Calculated properties

ordered Sn₀.₇₅Ge₀.₂₅O₂ in P2/m, neutral lithium interstitial (Liᵢ), simulation box of 24 atoms | PBE | computed largest energy gap near the Fermi level 0.641 eV | computed HOMO-LUMO energy gap ΔEHL 0.000 eV
ordered Mg₀.₂₅Cd₀.₂₅Zn₀.₅Te in Pmm2 | PET-MAD-S 1.6 (machine-learned potential) | cell volume per atom 31.3 Å^3/atom
NbMo₂ in P3̄m1 | PBEsol | electronic DOS in a window of about ±0.4 eV centered on the Fermi energy 0.552 states/eV per atom | G_VRH 104.5 GPa | modulus of elasticity (Hill average) 275.0 GPa | single-crystal elastic constant C11 386.5 GPa | single-crystal elastic constant C12 173.1 GPa | single-crystal elastic constant C13 194.3 GPa
zinc-blende cadmium sulfide in F4̄3m, (110) surface, 12.4 Å thin film | PBE | electron affinity (EA) 4.39 eV [experiment: CdS (P63mc): electron affinity 4.8 eV (single crystal, photoemission)]
TiCoCuAl in P4mm, (110) surface, 6.0 Å thin film | SevenNet-0 (machine-learned potential) | surface energy γ 1.47 J m-2
quartz (silica) in P3₁21, (0001) surface, 7.3 Å thin film | PBEsol | surface energy γ 2.39 J m-2 [experiment: SiO2 (quartz, P3121): mean surface energy 0.78 J/m² (powder)]
ordered Hf₀.₇₅Zr₀.₁₂₅Ti₀.₁₂₅N in Fm3̄m | PET-OMat-S (machine-learned potential) | bulk elastic modulus 252 GPa
Zn4S3Se in Amm2, neutral Zn vacancy (next to 2 S and 2 Se), 48-atom cell, from the pure elements | PET-OMat-S (machine-learned potential) | ΔEf 3.05 eV
BN in P-6m2, sheet, 1 layer | SCAN | computed E_gap 5.23 eV [experiment: BN (P-6m2): optical gap 5.83 eV (film, 1 layer, UV-vis absorption)]
Sn3Ge2SiN8 in Pm | PBE | lattice constant a 8.402 angstrom | lattice parameter b 3.242 angstrom | lattice parameter c 8.437 angstrom
ordered Zr₀.₅Ti₀.₅O₂ in P2/c, (001) surface, 10.3 Å thin film | vdW-DF-C09 | IP 6.00 eV
Ag₆LiInS₄ in I222 | PBE+D3(BJ) | harmonic average of the effective mass of holes over crystal directions 0.873 m₀
B20 PtAl in P2₁3, (001) surface, 4.9 Å thin film | PBE (remark: doubtful: it includes the strain energy of another functional's geometry) | surface energy γ 1.42 J m-2
ordered Mg₀.₅Zn₀.₅Sn₀.₅Si₀.₅O₃ in R3 | rigid-ion Morse (force field) | ΔE_mix vs. R3 Zn₂SnSiO₆ and R3 Mg₂SnSiO₆ -2.994 meV/atom
Ir₂Pd in I4/mmm, (100) surface, 5.5 Å thin film | PET-OMAD-S (machine-learned potential) | surface energy γ 2.81 J m-2
Mo2SSe3 in C2/m | rVV10 | computed E_gap 0.63 eV
Y₂BiO₂ in I4/mmm, substitutional nitrogen on the oxygen site (N_O), (001) biaxial strain ε∥ = -0.75% (ordered-cell indexing), 1 of 10 sublattice sites | PBE (remark: doubtful: it includes the strain energy of another functional's geometry) | substitution energy E_sub 3.72 eV
MgNi₄S₈ in R3̄m | PBE | lattice constant a 6.745 angstrom | lattice parameter c 17.98 angstrom
In3GaAs4 in Amm2 | PBE+D3(BJ) | cell volume per atom 27.1 Å^3/atom
orthorhombic ZnGeN2 in Pna21, (100) surface, 13.6 Å film | PET-OMAD-S (machine-learned potential) | surface energy γ 1.69 J m-2
TaWO₄ in Cmmm, (010) surface, 10.6 Å thin film | PBEsol (remark: doubtful) | electronic DOS in a window of about ±0.2 eV centered on the Fermi energy 0.412 states/eV per atom
ordered Si₀.₅Ge₀.₁₂₅Sn₀.₃₇₅ in R3m, neutral silicon vacancy (V_Si) (site 3 of 4), simulation box of 32 atoms | PBE | electronic DOS in a window of about ±0.4 eV centered on the Fermi energy 0.160 states/eV per atom
Cd₂PI in R3m, (112̄0) surface, 4.3 Å thin film | PBEsol | electron affinity (EA) 3.46 eV
Al₃Ga₃As₄Sb₂ in Cm, (010) surface, 12.5 Å thin film | r2SCAN | electron affinity (EA) 4.05 eV